Calculated properties

## ReO3-type WO3, +1.6% uniaxial strain along [001]
LDA results
V/N: 13.8 Å³/atom
experiment: unstrained WO3 (P21/c): volume = 13.22 Å³/atom (diffraction)